vdW-DF-cx predicts that RbSn2Br5 in #140 has a ΔEf of -1.07 eV/atom.
OFR2 predicts that PrNi5 in P6/mmm has a ΔEf of -0.26 eV/atom. Experiment gives PrNi5 (P6/mmm) a formation enthalpy of -160.6 kJ/mol (CaCu5 type).
DFT (LDA) gives LaOBr in #129 a ΔEf of -3.20 eV/atom.
SCAN gives fluorite-type LuH2 a ΔEf of -0.76 eV/atom. Experimentally, it has a formation enthalpy of -49.5 kcal/mol (from dissociation pressures).
r²SCAN+D3 predicts that BeAl2O4 in #62 has a ΔEf of -3.27 eV/atom. Measurements on BeAl2O4 (Pnma) find a formation enthalpy of -2298.5 kJ/mol (chrysoberyl, 298 K).
HSEsol predicts that PbTaSe2 in #187 has a ΔEf of -0.80 eV/atom.
r²SCAN+D4 predicts that Co2Si in #62 has a ΔEf of -0.35 eV/atom. As measured, it has a formation enthalpy of -115 kJ/mol (298 K).
r²SCAN, corrected for spin-orbit coupling gives C15 GdPt2 a ΔEf of -1.13 eV/atom. As measured, it has a formation enthalpy of -299.9 kJ/mol (powder, direct synthesis calorimetry).
r²SCAN+rVV10, corrected for spin-orbit coupling gives ReB4 in #194 a ΔEf of -0.19 eV/atom.
AM05 predicts that L12 FePd3 in #221 has a ΔEf of -0.08 eV/atom. As measured, it has a formation enthalpy of -63.99 kJ/mol (high-temperature direct synthesis calorimetry).
MACE-MPA-0 (a learned potential that was trained on PBE), at its own relaxed structure and not DFT's gives KBO2 in #167 a ΔEf of -2.27 eV/atom. Experiment gives it a formation enthalpy of -994.96 kJ/mol (298 K).
optB86b-vdW predicts that L12 ErPt3 has a ΔEf of -1.09 eV/atom. Measurements on it find a formation enthalpy of -370 kJ/mol (give or take 0.019, by direct synthesis calorimetry).
BLYP predicts that ZnAs2 in P21/c has a ΔEf of -0.18 eV/atom. Experimentally, it has a formation enthalpy of -10 kcal/mol (298 K).
BLYP predicts that alpha-Ti3SiC2 has a ΔEf of -0.76 eV/atom.
HSEsol gives MoBr3 in #59 a ΔEf of -0.80 eV/atom. When MoBr3 (phase not stated) is measured, the formation enthalpy is -284 kJ/mol (298 K).
DFT-PBEsol gives Li3Al2 in #166 a ΔEf of -0.18 eV/atom.
DFT-r2SCAN gives Heusler Rh2CuSn a ΔEf of -0.36 eV/atom.
DFT (LDA) predicts that A15 Cr3Ir has a ΔEf of -0.07 eV/atom.
DFT-HSE06 gives RuIn3 in #136 a ΔEf of -0.29 eV/atom.
PBE+D3 gives cubic Laves phase CaAl2 a ΔEf of -0.35 eV/atom. Measurements on it find a formation enthalpy of -100 kJ/mol.
MS2 gives K3B6O10Br in #160 a ΔEf of -2.41 eV/atom.
r²SCAN+rVV10 gives tetragonal USi2 a ΔEf of -0.40 eV/atom. In experiments on USi2 (I41/amd), the formation enthalpy is -128.1 kJ/mol (tellurium reaction calorimetry).
MS2 gives NbN in #225 a ΔEf of -1.05 eV/atom. Experimentally, NbN (hexagonal) has a formation enthalpy of -56.8 kcal/mol.
SCAN gives Ba5Ta4O15 in P-3m1 a ΔEf of -3.31 eV/atom.